Calculated properties

r2SCAN predicts that Sr2Pd3Zn5 (Ibam) has a real part ε1 of the complex permittivity for 633 nm light of -15 and an imaginary part of the dielectric constant at a wavelength of 633 nm of 13.
r2SCAN predicts that MoKSbO5 (P2_1/c) has a formation energy relative to the convex hull of 0.0 meV atom⁻¹, a crystal binding energy relative to isolated atoms of 4.90 eV/atom, a ρ of 3.94 g/cm³ and a formation energy with SOC of -1.987 eV/atom.
r2SCAN+U gives NpUCl6 (R-3) an enthalpy of formation of -2.30 eV/atom.
r2SCAN gives In5Ni2Ti4 (P2/m) a g(EF) of 0.37 per eV per atom.
r2SCAN gives Ni2ScLa (Amm2) an interband contribution to ε2 at 3 eV of 14 and an interband contribution to ε2 at 5 eV of 8.1.
r2SCAN+U shifted to the HSE06 gap predicts that TiFe2Bi2PbO9 (Cmm2) has a refractive index in the long-wavelength limit of 2.35, a high-frequency relative permittivity of 5.52, a refractive index at a wavelength of 589 nm of 2.45, a double refraction at long wavelengths of 0.022, a birefringence at a wavelength of 589 nm of 0.025 and a reciprocal dispersive power of 17.
r2SCAN+U gives Fe2CoF8 (I-42m) a ρ of 4.40 g/cm³.
HSE06 gives Sb2Te5 (C2/m) a theoretical smallest valence-to-conduction band separation at the same k-point of 0.73 eV, a theoretical Eg^SOC of 0.48 eV and a theoretical lowest direct bandgap including spin-orbit interaction of 0.59 eV.
r2SCAN gives Au2AgCu5 (Pbam) an average interband ε₂ between 800 and 2500 nm of 19.
r2SCAN predicts that Zn3Cu4 (I4/mmm) has a real part ε1 of the complex permittivity for 633 nm light of -15 and an imaginary part of the dielectric constant at a wavelength of 633 nm of 3.4.
r2SCAN gives Sr3SeO6 (R-3) a shortest Se–O bond length of 1.81 Å and a shortest Sr–O bond length of 2.38 Å.
r2SCAN predicts that GaAl3N4 (Pm) has an average partial charge on gallium by Bader partitioning of 1.65 e, an average partial charge on aluminum by Bader partitioning of 2.49 e and an average partial charge on nitrogen by Bader partitioning of -2.28 e.
r2SCAN+rVV10 predicts that TiCrTe4 (C2/m) has a shear modulus of 17.2 GPa, a Young's modulus E of 44.2 GPa, a ν of 0.28, a ρ of 6.30 g/cm³, a bulk modulus (K) of 32.2 GPa and a universal anisotropy index A^U of 1.4.
r2SCAN+rVV10 predicts that C8H26Br6O4S4Te (P-1) has a formation energy relative to the convex hull of 95 meV atom⁻¹, a crystal binding energy relative to isolated atoms of 3.57 eV/atom, a ρ of 2.45 g/cm³ and a formation energy with SOC of -0.356 eV/atom.
r2SCAN predicts that Al3Zr5C (P6_3/mcm) has an average partial charge on zirconium by Bader partitioning of 1.17 e, an average partial charge on aluminum by Bader partitioning of -1.28 e and an average partial charge on carbon by Bader partitioning of -2.01 e.
r2SCAN gives GaMg (P4/mmm) a g(EF) of 0.31 per eV per atom.
r2SCAN predicts that Ca2CuGa7 (P4mm) (remark: metallic, and in good metals electrons carry most of the heat) has a bulk/shear modulus ratio of 1.92, a longitudinal wave velocity of 4.57 km/s, a transverse sound velocity of 2.53 km/s, an average sound speed v_avg of 2.82 km/s, a Debye temperature (ΘD) of 315 K and a κph,min of 0.76 W/(m·K).
r2SCAN+rVV10 gives SrCa5P4 (C2/m) a bulk/shear modulus ratio of 1.91, a longitudinal wave velocity of 5.10 km/s, a transverse sound velocity of 2.83 km/s, an average sound speed v_avg of 3.15 km/s, a Debye temperature (ΘD) of 312 K and a κph,min of 0.66 W/(m·K).
r2SCAN+rVV10 predicts that Ba2AuN (R-3m) has a theoretical lowest direct bandgap including spin-orbit interaction of 0.64 eV.
r2SCAN predicts that Pd2NiY3 (P4/mmm) has an ωp of 5.72 eV, an rms band velocity at the Fermi level of 6.55 ×10⁵ m/s, a λ × ρ0 of 10.2 ×10⁻¹⁶ Ω m², an ωp,min of 5.58 eV, an ωp,max of 5.97 eV and an electrical resistivity times electron mean free path (ρ·λ) for transport along the best axis of 10.2 ×10⁻¹⁶ Ω m².
r2SCAN gives SnGa4Ag3Ca2 (P-4m2) a ρλ product along the least favorable axis of 21.2 ×10⁻¹⁶ Ω m².
r2SCAN gives Cs3H3P2O8 (Cm) an enthalpy of formation of -2.09 eV/atom.
r2SCAN gives Ti4Sr3BaO12 (I4mm) an electron DOS effective mass of 1.2 m0, a NC (300 K) of 3.2e+19 per cm³, a splitting between the lowest and second-lowest conduction bands of 0.14 eV, an effective mass of a hole (m*h) of 1.6 m0, a m*_DOS,h of 2.7 m0 and a hole effective density of states (Nv) at 300 K of 1.1e+20 per cm³.
GW (G₀W₀@r2SCAN) gives CsHg(NO3)Cl2 (P63/mmc) a theoretical smallest valence-to-conduction band separation at the same k-point of 6.07 eV, a VBM quasiparticle weight Z of 0.76, a Z factor at the conduction band edge of 0.84, a theoretical Eg^SOC of 6.07 eV and a theoretical lowest direct bandgap including spin-orbit interaction of 6.07 eV. Measurements on CsHg(NO3)Cl2 (P63/mmc) find a band gap of 3.1 eV.
r2SCAN predicts that SnRhCe (P-62m) has a g(EF) of 1.43 per eV per atom.
r2SCAN gives Pu2CaK3O6 (C2/m) an atomic volume of 16.7 Å3/atom.
r2SCAN predicts that Ag2LaAs2 (I4/mmm) has a σ_abs/V for a small spherical nanoparticle in water at λ = 400–700 nm of 13 μm²/μm³ and a σ_abs/V for a small spherical nanoparticle in water at λ = 700–1350 nm of 6.4 μm²/μm³.
r2SCAN gives AlPt2TiCa (I-4m2) a bulk modulus K of 117 GPa.
r2SCAN+U gives BaLaCoNbO6 (P1) an electron DOS effective mass of 4.7 m0, a NC (300 K) of 2.6e+20 per cm³, a separation between the lowest conduction band and the next one of the same spin of 0.29 eV, an effective mass of a hole (m*h) of 4.8 m0, a m*_DOS,h of 5.8 m0 and a hole effective density of states (Nv) at 300 K of 3.5e+20 per cm³.
r2SCAN gives GaZn7Ca2 (P-4m2) (remark: metallic, and in good metals electrons carry most of the heat) a bulk/shear modulus ratio of 2.81, a longitudinal wave velocity of 4.12 km/s, a transverse sound velocity of 2.02 km/s, an average sound speed v_avg of 2.27 km/s, a Debye temperature (ΘD) of 255 K and a κph,min of 0.65 W/(m·K).
r2SCAN+rVV10 gives Bi4Sn2Sr3 (C2/c) a Sr-4d N(EF) per eV per Sr atom of 0.047, a Sn-5s N(EF) per eV per Sn atom of 0.015, a Sn-5p N(EF) per eV per Sn atom of 0.13, a Bi-6s N(EF) per eV per Bi atom of 0.013 and a Bi-6p N(EF) per eV per Bi atom of 0.11.
r2SCAN+U predicts that UCrAlO6 (P-31c) has an enthalpy of formation of -3.00 eV/atom.